Calculations on trigonal TaMoN2 in P-3m1, No. 164 ((10-10) biaxial strain, ε = -0.8%) with PET-OMAD-S (machine-learned potential) yield a volume of 10.1 Å³/atom. Calculations on rhombohedral LiAgNb2O6 in R3, No. 146 with DFT-PBE yield a lattice constant a of 5.351 Å, a lattice constant c of 15.43 Å, a density of 5.166 g/cm³, a mean distance to the nearest neighbour of 1.975 Å, a shortest distance from O to its first shell of neighbours of 1.897 Å and a longest distance from O to its first shell of neighbours of 1.911 Å. Calculations on HfSiSe in P4/nmm (-2% biaxial strain in the (001) plane) with DFT-PBEsol yield a mean in-plane stress, positive in tension of -5.022 GPa. With DFT-PBE, we obtain for bcc K a volume of 73.7 Å³/atom. Experimentally, it has a volume of 72.23 Å³/atom (78 K, diffraction).